Calculated properties

In2AlP3 [I-4m2, tetragonal] by revTPSS => calculated energy band gap 1.4 eV
C15 ScIr2 [Fd-3m], +1.6% biaxial strain in the (110) plane by PW91 => calculated energy band gap 0.0 eV; vs experimental value: unstrained ScIr2 (C15, Fd-3m): band gap = 0 eV (a metal, no gap)
BaTiO3 (barium titanate) [Amm2, orthorhombic] by DFT (r2SCAN) => calculated energy band gap 2.8 eV; vs experimental value: BaTiO3 (tetragonal perovskite): band gap = 3.2 eV (approximate value)
Ba2FeI6 [Fm-3m, cubic] by DFT (LDA) (remark: doubtful) => calculated energy band gap 0.0 eV
arsenopyrite iron arsenic sulfide, [100]–[010] shear strain: +2.25% by GW (G₀W₀@PBE) => calculated energy band gap 1.0 eV; vs experimental value: unstrained FeAsS (P21/c): band gap = 0.78 eV
3R-gallium selenide, +2% biaxial strain in (0001), no Poisson relaxation by optB88-vdW => calculated energy band gap 0.2 eV; vs experimental value: unstrained GaSe (R3m): band gap = 2.0 eV
HfSnS2Se2 [P3m1], -2.4% biaxial strain in the (0001) plane by PBE0 => calculated energy band gap 1.7 eV
Sr2PbTiO6 [P4/mmm] by DFT (PBE) => calculated energy band gap 0.4 eV
AlN (aluminum nitride) [F-43m, cubic] by DFT (PBEsol) => calculated energy band gap 3.2 eV; vs experimental value: band gap = 5.34 eV (zinc blende, indirect)
YInAl2N4 [Pmm2, orthorhombic] by PBEsol0 => calculated energy band gap 3.1 eV
WMo3S6Te2 [Imm2, orthorhombic], +3% biaxial strain in (010), no Poisson relaxation by r2SCAN+D3(BJ) (remark: doubtful: the gap is so narrow that the bands may be crossed or inverted) => calculated energy band gap 0.1 eV
AlSe (aluminum monoselenide) [C2/m, monoclinic] by GW (G₀W₀@PBE) => calculated energy band gap 2.3 eV
K2BrI [P4/mmm, tetragonal] by hybrid DFT (HSE06) => calculated energy band gap 5.2 eV
In5PAs4 [Cm], -1.5% biaxial strain in the (001) plane by DFT (PBEsol) => calculated energy band gap 0.0 eV
cubic perovskite cadmium titanate [Pm-3m, cubic] by DFT (r2SCAN) => calculated energy band gap 0.6 eV; vs experimental value: CdTiO3 (phase not stated): band gap = 2.8 eV
Pt2OTe, sheet by hybrid DFT (HSE06) => calculated energy band gap 0.0 eV